DFT results

## CaCdHg6S8 (space group P-42m), at 2 GPa
GLLB-SC results
hole effective mass (harmonic mean over directions): 0.284 m₀

## CdZnV2O7 (space group C2)
LDA results
theoretical density: 4.825 g/cm3
β angle of the conventional unit cell: 102.7 deg

## perovskite BaSnO3, -0.5% uniaxial deformation along [001]
PBE results
total energy per atom referenced to zero strain: 0.289 meV/atom
uniaxial normal stress (compression negative): -1.105 GPa

## MoS2, two-dimensional crystal, +0.75% uniaxial strain along the shortest lattice vector
PBEsol results
total energy per atom referenced to zero strain: 0.555 meV/atom
in-plane uniaxial stress (+ tensile, − compressive): 0.967 N/m

## fluorite-type CoSi2 (space group Fm-3m), +0.75% biaxial strain in the (001) plane
PBE results
remark: without LO-TO splitting
maximum zone-center phonon frequency (no LO-TO splitting): 332 cm-1

## ScCu2InO4 (space group P-3m1), under biaxial strain of -3% in the (0001) plane, other dimensions fixed
PBE results
remark: doubtful
hole effective mass (harmonic mean over directions): 1.276 m₀
total energy per atom referenced to zero strain: 21.32 meV/atom

## AlGaAs2 (space group P4/mmm)
SevenNet-l3i5 (machine-learned potential) results
incompressibility: 80 GPa

## ZrVSi2 (space group Pmmm)
PBE results
cell volume per atom: 15.6 Å3/atom

## MoWB8 (space group C2/m)
PBEsol results
calculated VBM–CBM gap: 0.00 eV

## WMoS3Te (space group P3m1), -3% biaxial strain in the (0001) plane
HSE06 results
calculated VBM–CBM gap: 1.02 eV

## CdZnS2 (space group R-3m)
PBE results
remark: doubtful: the gap is so narrow that the bands may be crossed or inverted
calculated direct band gap: 0.131 eV

## A-type Y2O3 (space group P-3m1)
PBE results
static k value: 21.8
lab value: Y2O3 (Ia-3): static permittivity 15 (approximate value)

## ScBN2 (space group C2/m), under biaxial strain of +1.2% in the (001) plane
PBE results
DOS within ~0.2 eV of EF: 0.104 states/eV per atom
total energy per atom referenced to zero strain: 4.030 meV/atom
average in-plane normal stress (+ tensile, − compressive): 5.940 GPa

## Ga2AlSb3 (space group P63mc)
RPBE results
remark: doubtful: it includes the strain energy of another functional's geometry
E_form: -0.18 eV atom⁻¹

## Nb3Al3C5 (space group P63/mmc)
PET-MAD-S 1.6 (machine-learned potential) results
lowest ω_opt(Γ) (< 0 if imaginary): 49.97 cm-1

## δ-NbN
LDA results
cell volume per atom: 10.4 Å3/atom
lab value: volume 10.52 Å³/atom (diffraction)